First-principles data

Crystal, Symmetry, System, measured, Theory, Remark, EA [eV]
alpha-gallium sesquioxide, -, "(0001) slab, 6.8 Å film", Ga2O3 (β): electron affinity = 4 eV (bulk), HSE06@PBE, -, 3.88
Y₂Sc₃AlN₆, #12, "(010) slab, 14.6 Å film", -, B3LYP, -, 1.62
ordered PtS₀.₂₅Se₁.₇₅, #6, "2D sheet, 1 layer", -, DFT (PBEsol), doubtful, 4.27
CuPt-ordered InGaP2, R3m, "(11-20) surface, 4.1 Å film", -, DFT (PBE), -, 3.62
Al4P3As, Cm, "(010) surface, 3.9 Å film", -, HSE06 hybrid DFT, -, 3.52
Ga2AsI, Cm, "sheet, 1 layer", -, r2SCAN meta-GGA, doubtful, 4.32
hexagonal germanium(IV) oxide, -, "(0001) slab, 9.5 Å film", -, DFT (PBEsol), -, 4.90
CuPt-ordered GaP₀.₅As₀.₅, -, "(11-20) slab, 7.8 Å film", -, PBE0@PBE, -, 3.47
β-NaFeO2-type magnesium silicon nitride, -, "(010) slab, 9.7 Å film", -, DFT (PBE), -, 2.59
ordered Ga₀.₅Al₀.₅P, #156, "(11-20) slab, 11.5 Å film", -, HSE06@PBE, -, 3.80
carbon dioxide, -, "thin (0001)-oriented layer, about 8 Å thick", -, HSE06@PBE, -, 3.06
WMo₂S₃Se₃, -, 2D sheet, -, DFT (PBE), doubtful, 4.05
alumotantite (aluminum orthotantalate), -, "(010) slab, 5.6 Å film", -, DFT (PBE), -, 2.99
Bi₃SbTe₆, #8, "2D sheet, 1 layer", -, DFT-LDA, -, 4.35
B₂NP, #160, "(11-20) slab, 10.2 Å film", -, HSE06 hybrid DFT, "doubtful: the step to a band edge, which was taken from another method's bands, may not hold here", 4.41
RbLaO₂, #166, "(11-20) slab, 5.6 Å film", -, HSE06@PBE, -, 1.15
SnGeSSe, #160, "(11-20) slab, 4.0 Å film", -, DFT (PBE), -, 3.49
ordered SnS₁.₅Se₀.₅, #8, "2D sheet, 2 layers", -, r2SCAN+D3(BJ)-ATM, doubtful, 5.11
SO₆I₂, #15, "2D sheet, 2 layers", -, PBE+D3(BJ), -, 5.29
Ge4H, -, "sheet, with Br for the outermost H", -, WC, -, 4.89
AlH3, Pnnm, "(010) surface, 11.1 Å film", -, HSE06@PBE, -, 3.00
α-SnSe, Pnma, "sheet, 2 layers", "SnSe (orthorhombic (GeS-type, Pnma)): electron affinity = 4.03 eV ((100) face, photoemission plus optical absorption)", WC, -, 3.61
GeBi₂Te₄, #166, "2D sheet, 2 layers", -, r2SCAN+rVV10, -, 4.18
HfSSe, #12, "2D sheet, 3 layers", -, DFT-LDA, -, 5.41
wurtzite tin monocarbide, -, "(11-20) slab, 3.5 Å film, hydrogen-capped", -, HSE06@PBE, -, 1.39
Be₃ZnS₂Te₂, #160, "(11-20) slab, 3.8 Å film", -, vdW-DF-cx, -, 2.81
indium(II) telluride, -, 2D sheet, -, DFT-LDA, -, 4.45
ordered Mg₀.₅Zn₀.₅O, #40, "(100) slab, 14.8 Å film", -, DFT (PBE), -, 3.80
ordered W₀.₅Mo₀.₅Te₂, #51, "2D sheet, 1 layer", -, rev-vdW-DF2, -, 3.89
ordered Sn₀.₂₅Ge₀.₇₅Te, #8, "(010) slab, 8.4 Å film", -, DFT (PBEsol), -, 4.09
Al₂NP, #156, "(11-20) slab, 8.7 Å film", -, BLYP, -, 3.62
Ce₂ZrO₆, #164, "(10-10) slab, 6.5 Å film", -, DFT (PBEsol), -, 3.72